DFT results

SrAgAs in I41md by rSCAN => calculated energy gap 0.00 eV
VSeTe in P-3m1, on the lattice of MoSeTe by HSE06+D3(BJ) => average DOS within approximately ±0.4 eV of the Fermi level 0.147 states/eV per atom, degree of spin polarisation around EF -26.08 %, maximum local spin moment 1.380 Bohr magnetons
SrCuSb in P63/mmc by vdW-DF3-opt1 => average volume per atom 25.3 Å^3/atom
NbV5C2As2 in Amm2 by vdW-DF2 (remark: doubtful) => average DOS within approximately ±0.2 eV of the Fermi level 0.740 states/eV per atom
SmTi2AlN in P4/mmm, 1.5 GPa by GGA-PBEsol => cell parameter a 4.163 Å, lattice constant c 4.674 Å, density 5.885 g/cm3, mean NN distance 2.305 Å, distance from samarium to the closest atom in its first coordination shell 2.337 Å, distance from samarium to the furthest atom in its first coordination sphere 2.337 Å
Cd3ZnS2Te2 in R3m by MS0 => CBM effective mass 0.11 m0
ZrV2C2 in Immm by WC => calculated energy gap 0.00 eV
silver by GGA-PBEsol => elastic stiffness c44 53.24 GPa, νH 0.366, longitudinal acoustic velocity (polycrystalline average) 3.916 km s⁻¹, speed of sound (shear waves, polycrystal) 1.800 km s⁻¹, elastic Debye temperature θD 236.6 K [observed: C44 = 46.12 GPa (fcc, single crystal, 300 K), Poisson's ratio = 0.38 (fcc), longitudinal speed of sound = 3.6 km/s (approximate), transverse speed of sound = 1610 m/s (298 K), Debye temperature = 212 K (fcc, at T near the Debye temperature, x-ray diffraction)]
LiO2Br in P42/ncm, (001)-plane biaxial strain: +1.2% by DFT-LDA (remark: doubtful: it relaxed to a cell whose proportions differ from the given one's by over 8%) => energy difference ΔE with respect to the unstrained lattice 0.791 meV/atom, half-trace of the in-plane stress tensor (compression negative) 0.852 GPa
AuCu2Ag in I-4m2 by r²SCAN+SOC => average DOS within approximately ±0.2 eV of the Fermi level 0.266 states/eV per atom, average vF 11.52 10⁵ m/s
arsenic monoselenide in P21/c, 6 GPa by rev-vdW-DF2 => average volume per atom 21.6 Å^3/atom [observed: AsSe (P21/c) at ambient pressure: volume = 26.63 Å³/atom (diffraction)]
Sr2HfPtO6 in Fm-3m, 5 GPa by HSE => average volume per atom 12.6 Å^3/atom
VNi3 in P63/mmc by MGGAC => average DOS within approximately ±0.2 eV of the Fermi level 0.803 states/eV per atom
CN in Pnnm by DFT-LDA => hole conductivity effective mass (directional harmonic mean) 0.652 m0
Fe6AlGaSi4 in P6/mmm by PET-OMat-S (machine-learned potential) => G_Hill 100.3 GPa, VRH-averaged elastic modulus E 252.1 GPa, elastic stiffness c11 347.7 GPa, elastic stiffness c12 132.8 GPa, elastic stiffness c13 69.45 GPa, elastic stiffness c33 325.6 GPa
B6NP4As in P3m1, 10 GPa by GGA-PBEsol (remark: doubtful: the gap is so narrow that the bands may be inverted) => hole conductivity effective mass (directional harmonic mean) 0.344 m0
Cd2Sn5S7 in R3m, on the lattice of Cd2Zn5S7 by r²SCAN => mean NN distance 2.466 Å, average distance from the Sn site to its 4 nearest neighbors 2.565 Å
Fe2Co3Ni4 in C2/m by r²SCAN => calculated energy gap 0.00 eV
KRhS2 in R3m by BEEF-vdW => hole conductivity effective mass (directional harmonic mean) 1.471 m0, G_Hill 32.78 GPa, VRH-averaged elastic modulus E 83.59 GPa, elastic stiffness c11 123.6 GPa, elastic stiffness c12 45.23 GPa
ZrSnSe2Te2 in P-3m1, (0001)-plane biaxial strain: -3% by HSE06+D3(BJ) => average DOS within approximately ±0.2 eV of the Fermi level 0.209 states/eV per atom
UPdAs2 in P4/nmm by MS-B86bl (remark: doubtful: it includes the strain energy of another functional's geometry) => E_form -0.61 eV atom⁻¹
Hf3TiS2Se6 in C2/m by r²SCAN+D3(BJ) => E_form -1.57 eV atom⁻¹
Sn2BiNbO6 in R3, under uniaxial strain of +3% in the [11-20] direction by evGW@r²SCAN => calculated smallest direct gap 4.181 eV
Cs2TlCrF6 in Fm-3m by HSE => average volume per atom 19.9 Å^3/atom